Computed values

When ordered Mg0.5Zn0.5GeO3 [R3] is calculated with PBE, the hole mass (harmonic mean over directions) is 2.181 m_e.
When K3NbO8 (I-42m) is measured, a = 6.803 Å (powder X-ray diffraction). We ran PBEsol on K3NbO8 [I-42m] and found that its lattice constant a is 6.792 Å, its lattice constant c is 7.768 Å, its density is 3.134 g/cm³ and its mean distance to the nearest neighbour is 1.832 Å.
When Sc2AlN3 [P-3m1] (uniaxially strained by +2.4% along [0001]) is calculated with GLLB-SC, the hole mass (harmonic mean over directions) is 0.518 m_e.
Experimentally, unstrained MgSiN2 (Pna21) has a band gap of 5.6 eV (X-ray emission and absorption). We ran r²SCAN on magnesium silicon nitride [P3m1] (at the lattice parameters of MgGeN2) and found that its theoretical band gap is 1.53 eV.
When Ga5InN6 [P3m1] is calculated with r2SCAN+D3(BJ) (remark: doubtful: it includes the strain energy of another functional's geometry), the energy of formation is -0.52 eV/atom.
When HfSSe [P3m1] is calculated with GW (G0W0 from PBEsol), the theoretical band gap is 1.25 eV.
When Sr2RuNbO6 [C2/m] (uniaxially strained by -1% along [010]) is calculated with PBEsol, the density of states within about 0.2 eV of the Fermi level is 0.331 states/eV per atom, the spin polarisation near the Fermi level is -71.70 %, the largest spin moment on one atom is 0.750 μB, the energy relative to the unstrained cell is 0.823 meV/atom and the uniaxial stress, positive in tension is -1.957 GPa.
We ran PBEsol on ordered W0.5Mo0.5N [P-3m1] (-1.5% (0001) biaxial strain) and found that its density of states within about 0.2 eV of the Fermi level is 0.436 states/eV per atom, its mean Fermi velocity is 7.500 10⁵ m/s, its energy relative to the unstrained cell is 10.15 meV/atom and its mean in-plane stress, positive in tension is -11.50 GPa.